Simulation summary

LiAlO2 (I-42d)
functional: AM05
calculated minimum direct band gap: 5.301 eV

MgZn₂O₃ (I4/mmm, no. 139), +2.25% equibiaxial strain in (001)
functional: HSE06
calculated minimum direct band gap: 4.232 eV
experiment: MgZn2O3 (alloy, P63mc): band gap 3.99 eV (film, optical transmission)